Simulation summary

BaGa6Mg2 [Immm, no. 71], La on the Ba site, 1/4 substitution | SOGGA | density of states within about 0.4 eV of the Fermi level 0.333 states/eV per atom
Co6Ge2Sc3U [P3m1, no. 156] | SevenNet-0 (machine-learned potential) | volume 14 Å³ per atom
Cu2Ni3Ru2 [R-3m, no. 166], (11-20) facet, 3.9 Å thick film | DFT (r2SCAN) | density of states within about 0.2 eV of the Fermi level 0.874 states/eV per atom | spin polarisation near the Fermi level -39.94 % | largest spin moment on one atom 0.933 μB
CMn4 [Pm-3m, no. 221], neutral Mn-site vacancy (12-fold site), 40-atom supercell, C-rich conditions | DFT (r2SCAN) (remark: doubtful: a reported test of magnetic order or of stability may not show what is said of it) | formation energy 1.7 eV
3R-AlCuO2, Re on the Cu site, 1/16 substitution | DD-RSH-CAM | net spin moment of the cell 4 μB | largest spin moment on one atom 2.211 μB
SnTe5 [P2/m, no. 10], (100) facet, 21.9 Å thick film | PET-MAD-S 1.6 (machine-learned potential) | surface energy 0.3 J/m²
Ag3Zr2 [P4/nmm, no. 129] | DFT-PBEsol | formation energy -0.1 eV per atom
PtTa4 [P-1, no. 2] | EAM (force field) | bulk modulus 189 GPa
Au8CuIn2 [Immm, no. 71], neutral Cu interstitial, 33-atom supercell | DFT (r2SCAN) | largest shift of a host atom 0.196 Å
Ru5W [P-62m, no. 189] | DFT-PBEsol | volume 14 Å³ per atom
InN3Sc4 [P63/mmc, no. 194] | OFR2 | density of states within about 0.4 eV of the Fermi level 0.256 states/eV per atom
O7PbTi3 [P21/m, no. 11] | DFT-PBEsol | median energy of the optical transitions 5.587 eV
Ta5Mn4Fe [P4/mmm] | PET-OMat-S (machine-learned potential) | volume 14 Å³ per atom
O2Zr [Pca21, no. 29], Ti on the Zr site, 1/16 substitution | PBEsol+DMFT | largest lasting moment of a d shell in the paramagnet 0.019 μB | largest instantaneous moment of a d shell 1.155 μB
BeSe2Zn [Cm, no. 8], neutral Be-site vacancy (site 2 of 2), 32-atom supercell | HSE12 | computed widest gap near the Fermi level 3.164 eV | computed gap between filled and empty levels 0.000 eV | largest spin moment on one atom 0.364 μB
Cs5CuSb2 [R-3m], (10-10) surface, 9.2 Å film | DFT (r2SCAN) (remark: doubtful: the result may have an error that comes from the set-up or the analysis) | electron affinity 1.5 eV
BiCaLi [Pnma, no. 62], (100) facet, 3.8 Å thick film | r2SCAN+D3(BJ)-ATM | electron affinity 1.8 eV
Mg5PtY [Cmcm, no. 63], Ca on the Mg site (10-fold site), 1/30 substitution | AM05 (remark: doubtful: it includes the strain energy of another functional's geometry) | substitution energy 0.1 eV
Au3Co2Hf3 [P-62m, no. 189] | PET-OMat-S (machine-learned potential) | elastic constant C44 56.13 GPa | Poisson's ratio (Hill average) 0.328 | longitudinal speed of sound in a polycrystal 3.888 km/s | transverse speed of sound in a polycrystal 1.967 km/s | elastic Debye temperature 255.1 K
orthorhombic GaLaO3 | DFT-PBEsol | lattice constant a 5.497 Å | lattice constant b 7.767 Å | lattice constant c 5.500 Å | density 7.259 g/cm³ | mean distance to the nearest neighbour 2.063 Å | mean distance from Ga to its 6 nearest neighbours 1.982 Å [measured: a = 5.486, b = 7.764, c = 5.514 Å (diffraction, on the paper's own axes), density 7.208 g/cm³ (perovskite, from unit-cell volume)]
Cu3La2Si [P63/mmc, no. 194] | hybrid DFT (HSE06) | computed band gap 0.0 eV
PtU [Cmcm, no. 63] | PBEsol+SOC (remark: doubtful: this method may have relaxed the cell to another structure than the given one) | net magnetic moment 0.2 μB per atom [measured: saturation moment per atom 0.113 μB (CrB type)]
Ca2MgO3 [Immm, no. 71], (001) facet, 9.8 Å thick film | rMS-RPBEl | electron affinity 0.9 eV
Ba2Bi2Se5 [P-3m1, no. 164], neutral antisite Bi on the Se sublattice (next to 6 Ba), 36-atom supercell | TASK | net spin moment of the cell 0.947 μB